Benchmark for CH2ClHgN5 (P21/c)

Volume. Calculations give 11.97 Å³/atom with r2SCAN+rVV10. Experiment gives 12.29 Å³/atom (296 K, diffraction).